Within r2SCAN, MgCdTe2 in R3m is found to have an E_f of -0.8 eV atom⁻¹.

Within PBE, LiBaInSb2 in P2/m, monoclinic is found to have a ρ of 5.12 g/cc, an E_coh of 2.91 eV atom⁻¹ and a DOS at the Fermi level of 0.01 per eV per atom.

Within PBE against the same mixture, Zr6Pt16Si7 in Fm-3m (compare: mixture) is found to have a formation energy from competing phases (GGA-PBE) of 49 meV/atom.

TiTaVB6 in P6mm, hexagonal was studied in PBE, where its atomic volume equals 9 Å³ per atom.

Within PBEsol+DMFT at 600 K, MnVO3 in Pna2_1, orthorhombic (double counting: following, kelvin: 600) is found to have a magnetic-ion contribution to the states at the poorer edge of that gap of 0.0 %.

Within r2SCAN, Mg2Al2SbN5 in P2_1, monoclinic is found to have an E_f of -1.0 eV atom⁻¹.

Within HSE06, Lu2I2Br in C2/m is found to have a calculated Eg^dir of 1.41 eV.

Within PBE, Na4BCO3 in P-31m, trigonal is found to have an atomic volume of 15 Å³ per atom.

KHSO4 in P2_1/c, monoclinic was studied in r2SCAN+rVV10, where its ρ equals 2.48 g/cc, its energy relative to competing phases equals 13 meV/atom and its E_coh equals 4.23 eV atom⁻¹. Experiment gives KHSO4 (rhombic, Pbca) a density of 2.322 g/cm³ (specific gravity).

Within r2SCAN+U, Cs3Co2O5 in C2/m, monoclinic (remark: the magnetic order is undecided) is found to have a maximum local moment m_max of 2.88 Bohr magnetons, a Js of 0.00 T and an E(lowest non-FM order) − E(FM) of -288 meV per magnetic atom.

Sr2NBr in R-3m, rhombohedral was studied in PBE, where its atomic volume equals 25 Å³ per atom. Experimentally, it has a volume of 24.37 Å³/atom (diffraction).

CuAuSn2 in P-3m1, trigonal was studied in PBEsol, where its E_f equals -0.1 eV atom⁻¹.

Ca2CdSb2 in Cmc2_1, orthorhombic was studied in r2SCAN, where its atomic volume equals 30 Å³ per atom. When Ca2CdSb2 (Pnma) is measured, the volume is 29.25 Å³/atom (120 K, diffraction).

ZnSe was studied in GW (G0W0 from r2SCAN), where its calculated band gap Eg equals 2.8 eV. Experiment gives it a band gap of 2.7 eV (p-type).

Na2PdH3 in Fmm2, orthorhombic was studied in HSE06, where its calculated Eg^dir equals 1.84 eV and its ρ equals 2.89 g/cc.

Within r2SCAN, Nb4NiSi in P4/mcc is found to have an atomic volume of 16 Å³ per atom.

Within r2SCAN, KYTe2 in R-3m, rhombohedral is found to have an incompressibility of 30 GPa.

Ba2CuO2(OH)2 in C2/c, monoclinic was studied in r2SCAN+rVV10, where its E_f equals -1.9 eV atom⁻¹.

Within r2SCAN+rVV10, YFeBr in P-3m1 (no spin) is found to have an E_f of -0.9 eV atom⁻¹.

TiWP in Pnma, orthorhombic was studied in PBEsol, where its ρ equals 10.19 g/cc and its DOS at the Fermi level equals 0.71 per eV per atom.

Within r2SCAN, SrMo2As2 in I4/mmm, tetragonal is found to have a magnetization M of 0.0 μ_B/atom.

Cu2N2IBr in Pmn2_1, orthorhombic was studied in r2SCAN, where its E_f equals -0.2 eV atom⁻¹.

Within r2SCAN+U, LiFe2SbO6 in Pmn21 is found to have an atomic volume of 11 Å³ per atom.

Within the RPA on the volume (on PBEsol's orbitals), Fr2PdBr4 in P4_2/mnm, tetragonal is found to have a V0 (RPA) of 42.28 Å³ per atom.